At the DFT-PBE level, B27 TiSi (shear strain of +3.6% between the [100] and [010] directions) shows an average nearest-neighbor distance ⟨d_NN⟩ of 2.466 angstrom, a shortest Si–neighbor distance in the first coordination shell of 2.394 angstrom and a first-shell Si bond distance (max.) of 2.768 angstrom.
According to GW (G0W0 from PBE), La3BePS4 [P-43m] (ε_biax = +2% in the (001) plane) has a calculated E_g (direct) of 2.139 eV.
At the PET-MAD-S 1.6 (machine-learned potential) level, ordered CdS0.2Se0.8 [Immm] shows a heat of formation of -0.67 eV/atom.
At the DFT-PBE level, MnCaN2 [P6_3/mmc] (ferromagnetic (0001) sheets with alternating magnetization) shows a magnetic moment of 0.00 μB/atom.
At the DFT-PBE level, Tm2Co3Sn [P63/mmc] shows an a-axis length of 5.339 angstrom and a c of 8.225 angstrom.
According to LAK, HfSiC2 [P63mc] (remark: doubtful: it includes the strain energy of another functional's geometry) has a heat of formation of -0.11 eV/atom.
As measured, unstrained ZrO2 (monoclinic, P21/c) has a smallest direct gap of 5.3 eV (electron energy loss spectroscopy). According to DFT-PBEsol, ZrO2 [Pca21] (+1.5% uniaxial strain along [001]) has a calculated E_g (direct) of 3.772 eV.
At the DFT-PBEsol level, Zr2Pb3O7 [I4/mmm] shows a heat of formation of -2.26 eV/atom.
According to MACE-MPA-0 (machine-learned potential), NiSi3P4 [I-42m] (at 6 GPa) has a lowest zone-center optical phonon frequency (negative if imaginary) of 97.64 cm-1.
According to DFT-PBEsol, SnAuZnLi [F-43m] has a mean atomic volume of 17.2 Å³ per atom.
At the DFT (LDA) level, CdZnSSe [Cm] (remark: doubtful: it includes the strain energy of another functional's geometry) shows a heat of formation of -0.68 eV/atom.
At the PBEsol+U level, goethite (HFeO2) [Pnma] (ε_biax = +2% in the (010) plane) (remark: doubtful) shows a conduction-band effective mass of 2.91 m_0.